Simulation summary

Crystal & Symmetry & Case & Functional & Remark & Result & experimental value \\
\hline
CuSr$_{2}$O$_{4}$ & I4/mmm, No. 139 & - & PBE+D3(BJ) & doubtful & D(E) averaged from about 0.2 eV below to about 0.2 eV above E$_{F}$ 0.424 states/eV per atom & - \\
(110) Ti$_{4}$CN$_{3}$ surface & P4/mmm, No. 123 & 8.5 Å film & GGA-PBEsol & - & γ$_{surf}$ 1.5 J/m^2 & - \\
(11$\bar{2}$0) YLuO$_{3}$ surface & P3m1, No. 156 & 5.4 Å film & BLYP & - & CBM depth below vacuum 1.5 eV & - \\
Sc4AlInN6 & C2/m & (010) surface, 14.1 Å film & GGA-PBEsol & - & γ$_{surf}$ 2.7 J/m^2 & - \\
BAs & P6$_{3}$/mmc, No. 194 & freestanding sheet, 2 layers & rev-vdW-DF2 & - & VBM depth below vacuum 5.1 eV & - \\
HfSiO$_{4}$ & Cmmm, No. 65 & neutral V$_\text{O}$ center (next to 2 Si), 24-atom cell, from the pure elements & MACE-MPA-0 (machine-learned potential) & - & ΔE$_{f}$ 5.7 eV & - \\
Zr$_{2}$CN & R$\bar{3}$m, No. 166 & - & rVV10 & - & D(E) averaged from about 0.2 eV below to about 0.2 eV above E$_{F}$ 0.255 states/eV per atom; avg. Fermi velocity v$_{F}$ 8.049 10⁵ m/s & - \\
(11$\bar{2}$0) wurtzite BN surface & - & 8.9 Å film & GGA-PBE & - & computed smallest valence-to-conduction band gap at the same k-point 4.250 eV & BN (hexagonal (layered), P63/mmc): smallest direct gap = 6.42 eV (film, 300 K, photocurrent excitation spectroscopy) \\